Task: estimate the PBE+D3(BJ) result for CuGaBr4 (space group C2/m).
Answer: mean atomic volume 25 Å^3/atom

Q: What does DFT (PBE) give for TaNbP2O10 (space group P4mm)?
A: The mean atomic volume is 12 Å^3/atom.

Q: What does DFT (PBEsol) give for Bi2O2S (bismuth oxysulphide) (space group I4/mmm)?
A: The mean atomic volume is 17 Å^3/atom.

Task: estimate the PBE+D3(BJ) result for Sb2Se3 (space group Pnma).
Answer: mean atomic volume 26 Å^3/atom
Experiment gives it a volume of 26.92 Å³/atom (diffraction).

Q: What does PET-OMAD-S (machine-learned potential) give for ZnAl2Se4 (zinc aluminum selenide) (space group C2)?
A: The mean atomic volume is 24 Å^3/atom.
Experiment gives ZnAl2Se4 (I-4) a volume of 23.58 Å³/atom (diffraction).

Task: estimate the MACE-MPA-0 (machine-learned potential) result for ZrTiO4 (zirconium titanate) (space group Pc).
Answer: mean atomic volume 11 Å^3/atom

Task: estimate the SevenNet-l3i5 (machine-learned potential) result for Be2Si2As3P (space group Pm).
Answer: mean atomic volume 19 Å^3/atom

Task: estimate the SevenNet-l3i5 (machine-learned potential) result for TiO2(B) (space group C2/m).
Answer: mean atomic volume 12 Å^3/atom
In the lab, TiO2 (P42/mnm) shows a volume of 10.41 Å³/atom (diffraction).

Q: What does MEAM (force field) give for Co (cobalt metal) (space group Fd-3m)?
A: The mean atomic volume is 11 Å^3/atom.
When Co (Fm-3m) is measured, the volume is 11.13 Å³/atom (diffraction).

Task: estimate the DFT-LDA result for Mg4OF6 (space group P42/nmc).
Answer: mean atomic volume 10 Å^3/atom

Q: What does DFT (PBEsol) give for Ca2HfZrS6 (space group Pmc21)?
A: The mean atomic volume is 21 Å^3/atom.

Q: What does DFT (PBE) give for In2Al2P3As (space group Cm)?
A: The mean atomic volume is 24 Å^3/atom.

Task: estimate the revPBE result for GeCSi6 (space group Pm).
Answer: mean atomic volume 18 Å^3/atom

Q: What does MACE-MPA-0+D3(BJ) (machine-learned potential) give for YSb2O4Br (space group P4/mmm)?
A: The mean atomic volume is 16 Å^3/atom.

Task: estimate the PET-OMat-S (machine-learned potential) result for K2ClBr (space group P4/mmm).
Answer: mean atomic volume 35 Å^3/atom

Task: estimate the BLYP result for Li2TaNbO6 (space group C2).
Answer: mean atomic volume 13 Å^3/atom